We ran SevenNet-l3i5 (machine-learned potential) on orthorhombic ScPb₂NbO₆ (Amm2) and found that its Voigt–Reuss–Hill shear modulus is 38.02 GPa, its isotropic Young's modulus in the Voigt–Reuss–Hill (VRH) scheme is 100.4 GPa, its Hill-averaged Poisson ratio is 0.321, its longitudinal wave velocity of the polycrystalline aggregate is 4.398 km s⁻¹, its transverse wave speed c_T in a polycrystalline solid is 2.259 km s⁻¹ and its elastic Debye temperature θ_D is 309.3 K. We ran GGA-PBE on monoclinic ScInSi₂O₇ (C2/c) and found that its conduction-band effective mass is 0.46 m0. We ran PBE+D3(BJ) on ZrPtSe4 (P2/m) and found that its mean distance d_avg of the 6 nearest atoms from the Zr site is 2.680 Å. When hcp rhodium (P6₃/mmc) is calculated with PET-OMat-S (machine-learned potential) (remark: without LO-TO splitting), the ω_max(Γ) is 242 cm⁻¹. When tetragonal In₄AlP₅ (I-4) is calculated with DFT-LDA (remark: doubtful: it includes the strain energy of another functional's geometry), the heat of formation is -0.28 eV/atom. Measurements on LiTiS2 (R-3m) find a = 3.53, c = 18.075 Å (3-layer polytype, powder). When 3R-lithium titanium disulfide (R-3m) is calculated with GGA-PBE, the crystallographic density D_x is 3.091 g cm⁻³, the ⟨d_NN⟩ is 2.500 Å, the a is 3.462 Å, the lattice parameter c is 18.47 Å and the mean distance d_avg of the 6 nearest atoms from the Li site is 2.571 Å. When trigonal GaInP₂ (P3m1) is calculated with GGA-PBEsol, the crystallographic density D_x is 4.503 g cm⁻³, the ⟨d_NN⟩ is 2.407 Å, the a is 3.989 Å, the lattice parameter c is 6.597 Å and the mean distance d_avg of the 4 nearest atoms from the P site is 2.455 Å. When orthorhombic BST50 (BaSrTi₂O₆) (Imm2) (+1.5% isotropic strain within the (001) plane) is calculated with MACE-MPA-0 (machine-learned potential), the volume per atom is 13.2 Å^3/atom. We ran revTPSS on trigonal Bi₂SbS₃ (P-3m1) (in the Bi₂SbSe₃ lattice) and found that its density of states N(E) averaged over approximately E_F ± 0.2 eV is 0.605 states/eV per atom. When Ba2TiTaO6 (P4/mmm) (+1% biaxial strain in the (001) plane) is calculated with GGA-PBE, the out-of-plane strain normal to (001) is -0.662 %. When LiZnPS4 (I-4) at ambient pressure is measured, the band gap is 3.38 eV (powder, optical gap). We ran HSE06@PBE on LiZnPS4 (I-4) (at 2 GPa) and found that its computed VBM–CBM gap is 3.71 eV. In the lab, Co2SiO4 (Fd-3m) shows a = 8.139 Å (γ (spinel), 296 K, X-ray diffraction) and a density of 5.173 g/cm³ (γ (spinel), 296 K, X-ray diffraction). We ran GGA-PBEsol on γ-cobalt orthosilicate and found that its a is 8.062 Å, its crystallographic density D_x is 5.323 g cm⁻³, its ⟨d_NN⟩ is 1.772 Å, its min. Co–1NN distance is 2.071 Å and its maximum distance from Co to its first-shell neighbors is 2.071 Å. Measurements on unstrained CdZnSe2 (alloy, F-43m) find a band gap of 2.1 eV (experimental value quoted from Adachi's 2009 compilation). When trigonal CdZnSe₂ (P3m1) ([1-100], [0001] shear strain component = +3%) is calculated with GGA-PBE, the computed minimum direct band gap is 0.756 eV. We ran MACE-MPA-0 (machine-learned potential) on Ca2HfZrO6 (Fm-3m) and found that its heat of formation is -3.32 eV/atom. We ran GGA-PBEsol on γ′-NbCo₃ and found that its density of states N(E) averaged over approximately E_F ± 0.2 eV is 0.989 states/eV per atom, its mean magnitude of the group velocity on the Fermi surface is 2.668 10⁵ m/s, its Voigt–Reuss–Hill shear modulus is 143.0 GPa, its isotropic Young's modulus in the Voigt–Reuss–Hill (VRH) scheme is 362.9 GPa, its elastic stiffness constant C11 is 399.7 GPa and its elastic stiffness constant C12 is 193.2 GPa. When tetragonal W₂TeO₉ (P4/mmm) (+1% isotropic strain within the (001) plane) is calculated with rev-vdW-DF2, the density of states N(E) averaged over approximately E_F ± 0.4 eV is 0.134 states/eV per atom.